First-principles data

HISS gives the (100) face of K$_{2}$SnBr$_{4}$ (space group C2/m) (12.4 Å slab) a VBM depth below vacuum of 7.11 eV.

r²SCAN+D3(BJ) predicts that Cl substituting for S (site 2 of 2) in TiSn4S2Se8 (space group P3m1) (1 in 6) has a lattice constant a of 3.754 Å, a unit cell dimension c of 30.65 Å, an avg. dopant–NN distance (3 neighbors) of 2.777 Å and a ΔV$_{atom}$/V$_{atom}$ of 0.522 %.

r2SCAN meta-GGA gives Nb$_{2}$CSi (space group P6$_{3}$/mmc) a lattice constant a of 3.229 Å and a unit cell dimension c of 12.33 Å.

optB88-vdW predicts that In substituting for Ga in LaPdGa (space group P-6m2) (1 in 12) (remark: doubtful: it includes the strain energy of another functional's geometry) has a substitution energy of 0.45 eV.

SevenNet-l3i5+D3(BJ) (machine-learned potential) gives a sheet of TiP$_{2}$O$_{6}$F$_{2}$ (space group P$\bar{3}$) (1 monolayer) a cleaving energy of 0.28 J m-2.

DFT-LDA predicts that the (110) surface of VIrAl2 (space group Fm-3m) (8.5 Å film) has a specific surface energy of 2.17 J m-2.

DFT (PBEsol) gives a neutral Mg-on-Se antisite (site 2 of 4) in Mg3Cd3Se4Te2 (space group P3m1) (48-atom cell) (remark: doubtful) a total magnetic moment per cell of 0.222 μ_B and a largest atomic spin magnetic moment of 0.017 μ_B.

DFT (PBEsol) gives copper sulphate (CuSO$_{4}$) (space group P$\bar{4}$2c) an average DOS within approximately ±0.4 eV of the Fermi level of 0.497 states/eV per atom, a DOS spin polarization near E$_{F}$ of -53.58 % and a largest atomic spin magnetic moment of 0.583 μ_B. As measured, CuSO4 (Pnma) has an ordered moment of 1 μB (powder, for Cu, neutron diffraction).

PBEsol+DMFT gives ruthenium replacing tin in NaCl-type tin(II) selenide (site fraction 1/16) a largest local d moment surviving at long times in the paramagnet of 0.046 μ_B and a maximum instantaneous local moment of a d shell of 1.180 μ_B.

DFT (PBEsol) predicts that the (001) surface of PaCl4 (space group I41/amd) (13.1 Å film) (remark: doubtful) has a work function Φ of 4.52 eV.

DFT (PBEsol) gives indium replacing lead in a sheet of CaPb$_{2}$O$_{2}$Cl$_{2}$ (site fraction 1/10) a computed energy gap between occupied and unoccupied states of 0.779 eV.

N12 predicts that Ba$_{6}$ScPbO$_{2}$ (space group Fm$\bar{3}$m) has a ΔH$_{f}$ of -0.94 eV per atom.

r2SCAN meta-GGA predicts that the (0001) face of MoPt$_{3}$Pd$_{3}$ (space group P6$_{3}$/m) (4.5 Å slab) has a mean nearest-neighbour distance of 2.634 Å, a film thickness t from the outermost nuclear positions of 2.378 Å and a minimum interatomic distance of 2.558 Å.

DFT (PBEsol) gives Sb$_{2}$NiCS$_{2}$ (space group Cm) a volume of 18.1 A^3/atom.

HSE12s predicts that BaPtGa (space group P4/nmm) has a computed electronic band gap of 0.00 eV.

r2SCAN meta-GGA predicts that a (110) film of TiPt (approximately 8 Å thick) has a work function Φ of 4.29 eV.

r²SCAN+D3(BJ) predicts that the (110) face of CsCl-type caesium hydride (13.1 Å slab) has a VBM depth below vacuum of 3.02 eV.

HSE06 hybrid DFT gives the (11-20) surface of GaAl3P3As (space group P3m1) (5.8 Å film) a computed electronic band gap of 1.85 eV.

AM05 predicts that aluminum replacing indium in Y$_{6}$PtIn$_{2}$ (space group P$\bar{6}$2m) (site fraction 1/6) has an average DOS within approximately ±0.4 eV of the Fermi level of 1.378 states/eV per atom.

DFT-LDA predicts that the (100) face of Pu$_{2}$Ni$_{2}$In (space group P4/mbm) (14.2 Å slab) (remark: not the ground state) has a work function Φ of 3.28 eV.

PET-OMat-S (machine-learned potential) predicts that Al$_{3}$GaPSb$_{3}$ (space group Pm) has an incompressibility of 52 GPa.

r2SCAN meta-GGA gives the (11$\bar{2}$0) face of Ba$_{2}$Pt (space group R$\bar{3}$m) (13.5 Å slab) an average DOS within approximately ±0.2 eV of the Fermi level of 0.605 states/eV per atom.

MACE-MPA-0 (machine-learned potential) predicts that the (101) surface of Mn2B (space group I4/mcm) (6.3 Å film) has a specific surface energy of 2.87 J m-2.

optB88-vdW gives a neutral As-on-Sb antisite (site 4 of 4) in In5AlAs2Sb4 (space group P1) (36-atom cell, from the pure elements) (remark: doubtful: it includes the strain energy of another functional's geometry) a formation enthalpy of -0.42 eV.